First-principles data

* FeIr7 (Fm-3m), at 15 GPa: PBEsol (remark: not the ground state) lowest optical phonon frequency at Γ (imaginary shown as negative) 97.95 1/cm
* K3GaP2O8 (C2/m): PBEsol lowest optical phonon frequency at Γ (imaginary shown as negative) 66.66 1/cm, mean electronic dielectric constant ε_∞ 2.842, n_∞ (orientational average) 1.686
* YScIn2N4 (P4mm): MACE-MPA-0 (machine-learned potential) lowest optical phonon frequency at Γ (imaginary shown as negative) 92.67 1/cm
* H4SnN2F2 (C2/m): HSE06+D3(BJ) lowest optical phonon frequency at Γ (imaginary shown as negative) 123.3 1/cm
* delafossite CuInO2 (R-3m), +1.5% uniaxial strain parallel to [11-20]: PBEsol lowest optical phonon frequency at Γ (imaginary shown as negative) 124.9 1/cm
* Mg2SnSiN4 (I-42m): r2SCAN lowest optical phonon frequency at Γ (imaginary shown as negative) 212.1 1/cm, lattice thermal conductivity at 300 K, averaged over x, y and z 50.56 W/(m·K), κ_L perpendicular to c at 300 K 54.23 W/(m·K), κ_L,c(300 K) 43.24 W/(m·K), isotopically pure lattice thermal conductivity κ_pure at 300 K, averaged over x, y and z 56.77 W/(m·K)
* zinc-blende GaN, [110], [001] shear strain component = +4.5%: PBEsol lowest optical phonon frequency at Γ (imaginary shown as negative) 519.8 1/cm, mean electronic dielectric constant ε_∞ 5.982, n_∞ (orientational average) 2.446 [expt.: unstrained GaN (sphalerite, F-43m): refractive index = 2.3 (298 K, average between LO phonon and gap (n infinity)); unstrained GaN (zinc blende, F-43m): electronic permittivity = 5.35 (single crystal, 300 K)]
* Ti3CoIr2Al6 (Cmmm), at 10 GPa: PET-OMAD-S (machine-learned potential) lowest optical phonon frequency at Γ (imaginary shown as negative) 111.1 1/cm
* InAl5P4As2 (P3m1): PET-OMat-S (machine-learned potential) lowest optical phonon frequency at Γ (imaginary shown as negative) 38.56 1/cm
* Ti2Pt2InSb (I-42d): PET-OMat-S (machine-learned potential) lowest optical phonon frequency at Γ (imaginary shown as negative) 76.83 1/cm, lattice thermal conductivity at 300 K, averaged over x, y and z 12.02 W/(m·K), κ_L perpendicular to c at 300 K 12.56 W/(m·K), κ_L,c(300 K) 10.95 W/(m·K), isotopically pure lattice thermal conductivity κ_pure at 300 K, averaged over x, y and z 12.17 W/(m·K)
* ZrTaFe2 (P4/mmm): r2SCAN lowest optical phonon frequency at Γ (imaginary shown as negative) 101.1 1/cm
* CuBiS2 (Pnma), -1.6% uniaxial strain along [001]: r2SCAN lowest optical phonon frequency at Γ (imaginary shown as negative) 26.52 1/cm, lattice thermal conductivity at 300 K, averaged over x, y and z 2.781 W/(m·K), isotopically pure lattice thermal conductivity κ_pure at 300 K, averaged over x, y and z 2.784 W/(m·K) [expt.: unstrained CuBiS2 (Pnma): thermal conductivity = 0.5 W/(m K) (300 K)]
* Pb3SnS4 (Amm2), +1.6% biaxial (001) strain at constant perpendicular cell length: rVV10 lowest optical phonon frequency at Γ (imaginary shown as negative) -64.66 1/cm
* Pb2CdSnSe4 (R3m), -1.6% uniaxial strain parallel to [0001]: HSE06 lowest optical phonon frequency at Γ (imaginary shown as negative) 30.60 1/cm
* Ti2VSi2 (P4/mbm), +0.5% uniaxial strain parallel to [110]: PBEsol lowest optical phonon frequency at Γ (imaginary shown as negative) 140.1 1/cm
* AcAgOSe (P4/nmm): r²SCAN+D3(BJ) lowest optical phonon frequency at Γ (imaginary shown as negative) 45.04 1/cm, mean electronic dielectric constant ε_∞ 6.404, n_∞ (orientational average) 2.531